First-principles data

At the mBJ level, YAl2GaN4 [Cmmm] (+3% biaxial strain in the (010) plane) shows a calculated E_g of 2.52 eV. At the LDA level, manganous iodide [C2/m] (+1.2% uniaxial strain along [010]) shows a net magnetic moment μ of 0.00 μB/atom. According to PBEsol, yttrium oxyorthogermanate [C2/c] has a cell volume per atom of 13.9 Å3/atom. Measurements on Y2GeO5 (C2/c) find a volume of 14.09 Å³/atom (300 K, diffraction). According to r²SCAN, In2GaAs3 [Imm2] (remark: without LO-TO splitting) has a highest Γ-point phonon frequency of 250 cm-1. At the PBEsol level, bismuth(III) chloride [Pm-3m] (+2% biaxial strain in the (001) plane, other dimensions held) (remark: doubtful; without LO-TO splitting) shows a highest Γ-point phonon frequency of 78 cm-1. At the PBE level, barium copper tin selenide [Ama2] (-3% biaxial strain in the (001) plane) shows a cell volume per atom of 26.4 Å3/atom. When unstrained BaCu2SnSe4 (Ama2) is measured, the volume is 26.37 Å³/atom (298 K, diffraction). According to PBE, NbHfO4 [Cmmm] (on the lattice of NbTiO4) has a D(E) averaged from about 0.2 eV below to about 0.2 eV above E_F of 0.383 states/eV per atom. At the PET-MAD-S 1.6 (machine-learned potential) level, Tl2InI3 [Cmmm] shows a Voigt–Reuss–Hill shear modulus of 8.53 GPa and a Young's modulus (Voigt–Reuss–Hill average) of 22.10 GPa. At the revPBE level, bcc metallic silver shows a cell volume per atom of 18.8 Å3/atom. As measured, Ag (Fm-3m) has a volume of 17.06 Å³/atom (diffraction). At the r²SCAN level, Sn3GeSi3 [Cm] (+2.25% shear strain between [001] and [010]) shows a mean nearest-neighbour (NN) spacing of 2.477 angstrom, a distance from tin to the closest atom in its first coordination shell of 2.572 angstrom and a longest Sn–X distance (X = first-shell neighbor) of 2.829 angstrom. At the HSE06@PBE level, Ga5AlP3As3 [Cm] (+2% uniaxial strain along [100]) shows a calculated E_g of 1.84 eV. According to r²SCAN, B20 nickel monosilicide [P2_13] (+3.6% uniaxial strain along [111]) has a D(E) averaged from about 0.2 eV below to about 0.2 eV above E_F of 0.333 states/eV per atom. According to CHGNet 0.3.0 (machine-learned potential), RbLaTiO4 [I4mm] (-2.4% biaxial strain in the (100) plane) has a strain energy per atom of 7.183 meV/atom and a mean in-plane stress (negative in compression) of -2.832 GPa. According to HSE06@PBE, barium dichloride [P-3m1] has a calculated E_g of 6.32 eV. According to PBE, In2GaS3 [Immm] has a D(E) averaged from about 0.2 eV below to about 0.2 eV above E_F of 0.316 states/eV per atom. According to WC, MnCoNi [P3m1] (-1.5% biaxial strain in the (0001) plane) (remark: doubtful) has a net magnetic moment μ of 0.00 μB/atom. At the HSE06 level, WZ gallium monoarsenide shows a calculated minimum vertical band gap of 1.376 eV. In experiments on GaAs (cubic, F-43m), the band gap is 1.4 eV (298 K). According to GW (G₀W₀@PBE), alpha-CsPbI3 [Pm-3m] (at 3 GPa) has a calculated E_g of 1.70 eV. At the r²SCAN level, NbSi [Cmmm] shows an E_f of -0.33 eV atom⁻¹. At the LDA level, nitrate of potash [Pmmn] (started as P21/m) shows a ΔE relative to Pnma of -1.80 meV/atom. According to HSE06@PBE, Na2PtO6 [R-3] has a calculated minimum vertical band gap of 3.144 eV. At the r2SCAN+rVV10 level, WMoS4 [P-6m2] shows an E_f of -1.01 eV atom⁻¹. According to PBE+D4, In2PAs [Cm] (remark: doubtful: it includes the strain energy of another functional's geometry) has an E_f of -0.20 eV atom⁻¹. According to PET-OMat-S (machine-learned potential), beta-cobalt metal (at 20 GPa) has a cell volume per atom of 9.5 Å3/atom. Experiment gives Co (Fm-3m) at ambient pressure a volume of 11.13 Å³/atom (diffraction). At the PBEsol level, Ba2LaTaO6 [C2/m] (+1% biaxial strain in the (001) plane) shows a longest O–X distance (X = first-shell neighbor) of 2.008 angstrom and an ε_zz (z normal to the (001) plane) of -1.028 %. According to PET-OMat-S (machine-learned potential), Sn2GeC [P-4m2] (+2% biaxial strain in the (001) plane) has a strain energy per atom of 5.959 meV/atom and a mean in-plane stress (negative in compression) of 2.106 GPa. At the PBE level, Cd2SeTe [R-3m] shows a D(E) averaged from about 0.2 eV below to about 0.2 eV above E_F of 0.299 states/eV per atom and a mean carrier speed at the Fermi energy of 4.748 10⁵ m/s. According to MACE-MPA-0+D3(BJ) (machine-learned potential), HgCd7S6Te2 [P3m1] (-1% biaxial strain in the (0001) plane) has a strain energy per atom of 1.257 meV/atom and a mean in-plane stress (negative in compression) of -0.732 GPa. According to PBE, rhombohedral LaFeO3 [R-3c] (at 4 GPa) has a calculated minimum vertical band gap of 0.733 eV. At the r²SCAN level, Ni2AgSn [Fm-3m] (remark: without LO-TO splitting) shows a highest Γ-point phonon frequency of 204 cm-1. According to r²SCAN, Al4PAs2Sb [Pmm2] (+1% biaxial strain in the (001) plane) has a cell volume per atom of 24.0 Å3/atom. According to PBE0@PBE, an atomically thin sheet of W2Se3Te (+0.75% uniaxial strain in its plane, at right angles to a shortest lattice vector) (remark: doubtful) has an electron affinity χ of 3.24 eV.